{"compound": "O13 Sc2 Zr5", "space_group": "#146", "method": "DD-r2SCANH with spin-orbit coupling", "theoretical band-gap energy [eV]": 6.15}
{"compound": "Mn2 Rh1", "space_group": "#63", "system": "(131) face", "method": "r²SCAN", "surface formation energy [J m-2]": 1.87}
{"compound": "Cl1 Cu1 Hg1 Se1", "space_group": "#55", "method": "r2SCAN+rVV10", "total magnetic moment per atom [μ_B/atom]": 0.00}
{"compound": "Ag1 Cd1 Ga1 Te3", "space_group": "#8", "method": "r2SCAN+rVV10", "maximum directional lattice thermal conductivity at 300 K from the Boltzmann transport equation with r2SCAN [W/mK]": 1.95}
{"compound": "NaZnGe", "space_group": "Imm2", "method": "r²SCAN", "electrical resistivity at 300 K [μΩ·cm]": 100.0}
{"compound": "barium monoferrite", "space_group": "#36", "method": "r2SCAN+U", "Λ50 (r2SCAN+U phonon BTE, 300 K) [nm]": 40.1, "four-phonon scattering fraction for heat-carrying modes at 300 K from the Boltzmann transport equation with r2SCAN+U [%]": 7.7}
{"compound": "NaZn2GaSe4", "space_group": "I-42m", "system": "(001) surface", "method": "r²SCAN", "surface formation energy [J m-2]": 0.45}
{"compound": "Al2 C1 Fe6", "space_group": "#123", "method": "r²SCAN", "remark": "the magnetic order is undecided", "maximum magnetic moment on an individual atom [μ_B]": 2.70, "μ0M [T]": 0.62, "absolute DOS spin polarization at EF [%]": 14, "energetic preference for ferromagnetism over the lowest-lying alternative ordering [meV per magnetic atom]": -36}
{"compound": "Hf1 Rb2 S4", "space_group": "#61", "method": "a photodiode's simulation (drift-diffusion, with HSE06's gap and AMSET on r2SCAN's bands)", "bandwidth (BW) as a photodiode [GHz]": 0.99, "efficiency-bandwidth product [GHz]": 0.99, "saturation photocurrent per unit area [A/cm²]": 83.2, "QE at 266 nm [%]": 100}
{"compound": "Mg3Pd4Bi", "space_group": "R-3m", "method": "r2SCAN+rVV10", "mass per unit volume [g/cm3]": 8.74, "formation energy ΔEcp relative to the most competing phases [meV/atom]": 25, "E_coh [eV per atom]": 3.80, "D(EF) [per eV per atom]": 0.28}
{"compound": "Mg3CdTe4", "space_group": "P-4m2", "measured": "Mg3CdTe4 (alloy, F-43m): band gap = 2.8 eV (film)", "method": "HSE06", "theoretical smallest valence-to-conduction band separation at the same k-point [eV]": 2.77}
{"compound": "Lu1 O4 Y1", "space_group": "#8", "method": "r2SCAN+rVV10", "bulk modulus B [GPa]": 169}
{"compound": "BaIn", "space_group": "Cmcm", "method": "isotropic Eliashberg theory in r2SCAN", "isotropic Eliashberg Tc [K]": 0.0}
{"compound": "B2 O6 Sc1 Y1", "space_group": "#148", "method": "HSE06", "heat of formation [eV per atom]": -3.21}
{"compound": "As1 Ge2 Te6", "space_group": "#15", "system": "(10-1) face", "method": "r2SCAN+rVV10", "surface formation energy [J m-2]": 0.36}
{"compound": "Fe8 V1 Zr3", "space_group": "#160", "system": "(01-18) face", "method": "r²SCAN", "surface formation energy [J m-2]": 2.43}
{"compound": "Ga3 Ge1 Y2", "space_group": "#25", "method": "r²SCAN", "bulk modulus B [GPa]": 85}
{"compound": "boron subarsenide", "space_group": "#166", "method": "r²SCAN", "atomic volume [A^3/atom]": 9.2}
{"compound": "Al1 Mo3 Nb3 Sn1", "space_group": "#25", "method": "r2SCAN+rVV10", "total magnetic moment per atom [μ_B/atom]": 0.00}
{"compound": "Ba1 Mg2 N4 U1", "space_group": "#42", "method": "r²SCAN", "heat of formation [eV per atom]": -0.96}
{"compound": "As4O5Cl2", "space_group": "P21/c", "system": "(322) surface", "method": "r2SCAN+rVV10", "remark": "perhaps lowered by a distortion", "surface formation energy [J m-2]": 0.21}
{"compound": "Hg1 Te3 Zn2", "space_group": "#9", "method": "r2SCAN+rVV10", "mass per unit volume [g/cm3]": 6.57, "formation energy ΔEcp relative to the most competing phases [meV/atom]": 4, "E_coh [eV per atom]": 2.34}
{"compound": "Ca5 O15 Ta4", "space_group": "#165", "method": "r2SCANh", "total magnetic moment per atom [μ_B/atom]": 0.00}
{"compound": "Ga1 Nb3 O9", "space_group": "#51", "method": "r²SCAN", "atomic volume [A^3/atom]": 12.1}
{"compound": "O5 Sr2 Zn3", "space_group": "#71", "method": "HSE06", "HSE06 Fermi surface complexity factor for electrons": 1, "minimum eigenvalue of the electron effective mass tensor at the HSE06 level [m_e]": 0.33, "effective mass m* of electrons along the axis of largest mass from the HSE06 hybrid functional [m_e]": 0.38, "minimum vertical separation between the two lowest conduction bands near the CBM (HSE06) [eV]": 2.56, "assured electron complexity factor (HSE06)": 1, "assured electron density-of-states effective mass (HSE06) [m_e]": 0.34}
{"compound": "Pb3(BO3)2", "space_group": "C2/m", "method": "HSE06", "heat of formation [eV per atom]": -1.75}
{"compound": "Al1 Ge1 Te3", "space_group": "#148", "method": "r²SCAN", "r2SCAN-calculated ε_inf": 10.76}
{"compound": "Mg3 Mo1 O6", "space_group": "#146", "method": "the RPA on the rivals' mixture (on r2SCAN's orbitals)", "RPA energy relative to competing phases [meV/atom]": 51}
{"compound": "S2 Sc3 Se1", "space_group": "#194", "system": "spin-orbit: if heavy", "method": "phonons alone in r2SCAN, at 300 K", "phonon contribution to the electrical resistivity at 300 K [μΩ·cm]": 56.32, "conduction-electron mean free path at 300 K calculated with r2SCAN plus any correction for spin-orbit interaction [nm]": 2.7}
{"compound": "Dy6IrO12", "space_group": "R-3", "method": "r²SCAN", "heat of formation [eV per atom]": -3.29}
{"compound": "Au3 Mg1", "space_group": "#194", "method": "r²SCAN", "theoretical band-gap energy [eV]": 0.00}
{"compound": "O8 Ta2 Zn3", "space_group": "#15", "system": "gap: G0W0, wavelength: 589, thickness: 500", "method": "r2SCAN with independent particles and G0W0's gap, where absorption reaches 1 per μm", "remark": "by direct transitions alone, 0.21 eV above the indirect gap", "absorption onset (α = 1 μm⁻¹) [eV]": 6.09}